DFT results

CaGeF6 in R-3 was studied in r2SCAN meta-GGA (remark: doubtful: two programs disagree under PBEsol), where its mean atomic volume equals 14.3 Å^3/atom. CuRhO2 in P63/mmc was studied in DFT (PBEsol), where its mean atomic volume equals 11.5 Å^3/atom. As measured, CuRhO2 (R-3m) has a volume of 11.71 Å³/atom (diffraction). AgCd2InSe4 in I-42m was studied in OFR2, where its mean atomic volume equals 27.8 Å^3/atom. InNbO4 in F-43m was studied in MACE-MPA-0 (machine-learned potential), where its mean atomic volume equals 30.6 Å^3/atom. In experiments on InNbO4 (P2/c), the volume is 11.96 Å³/atom (diffraction). Within TM, RbCsAgAu3P2 in Cm is found to have a mean atomic volume of 31.0 Å^3/atom. Ti5Ta in P-62m was studied in HISS, where its mean atomic volume equals 17.3 Å^3/atom. Within TM, BaTiAs2 in P63/mmc (+2.4% biaxial strain in the (0001) plane) is found to have a mean atomic volume of 24.6 Å^3/atom. Within vdW-DF-cx, Ti3MoSi2 in P-3m1 is found to have a mean atomic volume of 14.6 Å^3/atom. Within HSE06 hybrid DFT, VZn in P21/m is found to have a mean atomic volume of 13.6 Å^3/atom. Within DFT (PBEsol), BaCu2InS4 in I222 is found to have a mean atomic volume of 21.4 Å^3/atom. Within HSE06 hybrid DFT, NbAuAl2 in P4/mmm is found to have a mean atomic volume of 16.1 Å^3/atom. ZrNi2Si2 in I4/mmm (-0.75% biaxial strain in the (110) plane) was studied in optB86b-vdW, where its mean atomic volume equals 13.5 Å^3/atom. In experiments on unstrained ZrNi2Si2 (I4/mmm), the volume is 13.61 Å³/atom (diffraction). CaCu4P2 in R-3m (+1% biaxial strain in the (0001) plane) was studied in HISS, where its mean atomic volume equals 15.2 Å^3/atom. LiNi2IO6 in R3 was studied in r2SCAN+rVV10, where its mean atomic volume equals 10.3 Å^3/atom. Within DFT (PBEsol), K5AuO2Te in P4/mmm is found to have a mean atomic volume of 29.1 Å^3/atom. SO2 in P21 (at 3 GPa) was studied in DFT-LDA (remark: doubtful: it relaxed to a cell whose proportions differ from the given one's by over 8%), where its mean atomic volume equals 13.1 Å^3/atom. In experiments on SO2 (Aea2) at ambient pressure, the volume is 18.45 Å³/atom (143 K, diffraction). Ba2Au in C2/m was studied in r2SCAN meta-GGA, where its mean atomic volume equals 42.0 Å^3/atom. Within optB86b-vdW, Ti2PtRe in P4/mmm is found to have a mean atomic volume of 15.1 Å^3/atom. M-type LuTaO4 in C2/c (-2.4% biaxial strain in the (001) plane) was studied in PET-MAD-S 1.6 (machine-learned potential), where its mean atomic volume equals 11.5 Å^3/atom. As measured, unstrained LuTaO4 (P2/c) has a volume of 11.92 Å³/atom (diffraction). ordered PbS0.4Se0.6 in I4/mmm (+3% biaxial strain in the (001) plane) was studied in r2SCAN meta-GGA, where its mean atomic volume equals 29.9 Å^3/atom. In2Ga2Sb3As in P4mm was studied in HSE06 hybrid DFT, where its mean atomic volume equals 25.3 Å^3/atom. Within DFT-LDA, CdI2-type NiO2 (-0.75% uniaxial strain along [1-100]) is found to have a mean atomic volume of 8.9 Å^3/atom. Within DFT-LDA, V2In in I4/mmm is found to have a mean atomic volume of 15.0 Å^3/atom. RbTlHfF6 in P312 was studied in DFT (PBEsol), where its mean atomic volume equals 21.7 Å^3/atom. ordered HgSe0.8Te0.2 in R-3m was studied in DFT (PBEsol), where its mean atomic volume equals 23.6 Å^3/atom. Within DFT (PBEsol), CsRbK2Cd4As4 in C2/m is found to have a mean atomic volume of 31.0 Å^3/atom. Within WC, CaCO3 in Imm2 is found to have a mean atomic volume of 11.7 Å^3/atom. Experimentally, CaCO3 (R-3c) has a volume of 12.14 Å³/atom (diffraction). Within r2SCAN+D4, MgIn2Se2Te2 in P1 is found to have a mean atomic volume of 31.9 Å^3/atom. Sc3S2 in R-3m was studied in r2SCAN meta-GGA, where its mean atomic volume equals 19.6 Å^3/atom. Within r2SCAN meta-GGA, LaRhC2 in Amm2 is found to have a mean atomic volume of 15.1 Å^3/atom. WC-type NbN was studied in DFT-LDA, where its mean atomic volume equals 10.4 Å^3/atom. Measurements on NbN (P-6m2) find a volume of 10.44 Å³/atom (diffraction). Within r2SCAN+rVV10, Ge2Bi2Se5 in R3m is found to have a mean atomic volume of 26.6 Å^3/atom.